DFT results

* Cu₂Rh in #71: HSE06 density of states within about 0.2 eV of the Fermi level 0.640 states/eV per atom, mean Fermi velocity 4.482 10⁵ m/s
* ordered AlAs₀.₅Sb₀.₅ in #160, uniaxial strain ε = -1% along [112̄0]: PBEsol (remark: without LO-TO splitting) highest zone-center phonon 357 cm-1
* PtBa₂Se in #123: r²SCAN (remark: without LO-TO splitting) highest zone-center phonon 131 cm-1
* Ga₂Ag₂SeTe₃ in #5: PBEsol lowest optical phonon at the zone centre (negative if imaginary) 29.05 cm⁻¹
* BiIn₂As in #122: LDA bulk modulus 48 GPa
* PtMnF₆ in #148: HISS volume 14.3 Å³/atom [observed: volume = 13.30 Å³/atom (diffraction)]
* GaBiAg₂Te₄ in #82: MACE-MPA-0 (machine-learned potential) volume 35.9 Å³/atom
* SrCa2Cd in P4mm: TM density of states within about 0.2 eV of the Fermi level 1.027 states/eV per atom
* Ti₂GeSi₂ in #71, keeping the Ti₂PtSi₂ lattice: PBEsol+DMFT computed band gap 0.00 eV
* solid hydrogen peroxide (HO) in #92: LDA computed band gap 4.33 eV
* AlNiCo₂NbTi in #12: r²SCAN density of states within about 0.4 eV of the Fermi level 0.869 states/eV per atom, highest zone-centre vibration of the computed cell 388.3 cm⁻¹
* CuBaSi₂ in #166: PBEsol volume 20.8 Å³/atom
* Nb₂TiSi₂ in #127: SOGGA11 computed band gap 0.00 eV
* HfFeIrAl in F-43m: MACE-MPA-0 (machine-learned potential) formation energy -0.70 eV/atom
* Tl₃YAc₂Te₆ in #12: rVV10 (remark: doubtful: it includes the strain energy of another functional's geometry) energy of mixing from AcTlTe2 and YTlTe2 in the R-3m structure 8.643 meV/atom
* SnCd₂GeBr₈ in #2: r²SCAN+rVV10 density 4.836 g/cm³, mean distance to the nearest neighbour 2.807 Å, lattice constant a 7.494 Å, lattice constant b 7.520 Å, lattice constant c 8.118 Å, mean distance from Ge to its 6 nearest neighbours 2.829 Å
* Bi₂SrBa₂ in #164: PBEsol formation energy -0.92 eV/atom
* SrLi2 in P6/mmm: LDA volume 30.6 Å³/atom
* GaPt₂CdBa in #119: PBEsol (remark: doubtful: it relaxed to a cell whose proportions differ from the given one's by over 8%) formation energy -0.60 eV/atom
* Be₄K₄AsP₃ in #44: HSE12 computed smallest direct gap 1.910 eV, hole mass (harmonic mean over directions) 0.398 m_e, shear modulus (Hill average) 36.64 GPa, Young's modulus (Hill average) 87.48 GPa, Poisson's ratio (Hill average) 0.194, longitudinal speed of sound in a polycrystal 6.403 km/s
* TaAu3 in P4/mmm: HSE06 computed band gap 0.00 eV
* Sn₂TeSe₆ in #162: rVV10 shear modulus (Hill average) 14.29 GPa, Young's modulus (Hill average) 37.16 GPa, elastic constant C11 78.37 GPa, elastic constant C12 30.43 GPa, elastic constant C13 18.78 GPa, elastic constant C33 28.20 GPa
* wurtzite boron monophosphide in #186: HSE06 computed band gap 1.79 eV [observed: BP (F-43m): band gap = 2.2 eV (powder, optical spectroscopy)]
* vanadium monophosphide (VP) in #63: SevenNet-l3i5 (machine-learned potential) (remark: doubtful: it relaxed to a cell whose proportions differ from the given one's by over 8%) formation energy -0.63 eV/atom [observed: VP (P63/mmc): formation enthalpy = -255.2 kJ/mol (298 K, relative to red phosphorus)]